As measured, unstrained GeBi4Te7 (P-3m1) has a band gap of 0.21 eV (electrical resistivity). Within M06, GeBi4Te7 (P-3m1) (-3% biaxial strain in the (0001) plane, other dimensions held) is found to have a calculated lowest direct bandgap of 1.696 eV. D019 Mg3Y was studied in rev-vdW-DF2, where its electronic density of states near the Fermi level (within about 0.2 eV) equals 0.742 states/eV per atom. fluorite-type cobalt disilicide (-3% uniaxial strain along [111], other dimensions held) was studied in HSE06 hybrid DFT, where its calculated band gap equals 0.00 eV. HfIn2Ga (I-4m2, no. 119) was studied in r²SCAN+SOC, where its electronic density of states near the Fermi level (within about 0.2 eV) equals 0.304 states/eV per atom and its mean magnitude of the group velocity on the Fermi surface equals 7.431 10⁵ m/s. As measured, unstrained InSb (F-43m) has a highest zone-centre phonon of 179.5 cm⁻¹ (300 K, THz-TDS and far-FTIR reflectivity). indium antimonide-I (+3% biaxial strain in the (111) plane) was studied in DFT (PBEsol) (remark: without LO-TO splitting), where its highest phonon wavenumber at q = 0 (without LO–TO splitting) equals 167 cm^-1. Within DFT (PBEsol), Y3Cu2PdIn3 (P-62m) is found to have an E_f of -0.59 eV atom⁻¹. When ZrS2 (1T trigonal (phase I), P-3m1) is measured, the highest zone-centre phonon is 332.7 cm⁻¹ (powder, Raman scattering). Within DFT (PBEsol), ZrS2 (zirconium disulfide) (P21/m, no. 11) (remark: without LO-TO splitting) is found to have a highest phonon wavenumber at q = 0 (without LO–TO splitting) of 346 cm^-1. Within optB88-vdW, HfSnSe2Te2 (P-3m1) is found to have an electronic density of states near the Fermi level (within about 0.2 eV) of 0.371 states/eV per atom. Within MS1, TiNbN2 (I41/amd, no. 141) is found to have an E_f of -1.36 eV atom⁻¹. Within r2SCAN meta-GGA, RhAl3S6 (R-3, no. 148) (+0.8% uniaxial strain along [0001]) is found to have a mean atomic volume of 17.6 A^3/atom. Zn3Ag (P-6m2, no. 187) was studied in PET-MAD-S 1.6 (machine-learned potential), where its mean atomic volume equals 15.0 A^3/atom. NaLi5TePo2 (Imm2, no. 44) was studied in PET-MAD-S 1.6 (machine-learned potential), where its transverse wave speed cT in a polycrystalline solid equals 1.825 km/s and its Debye temperature from elastic constants equals 203.8 K.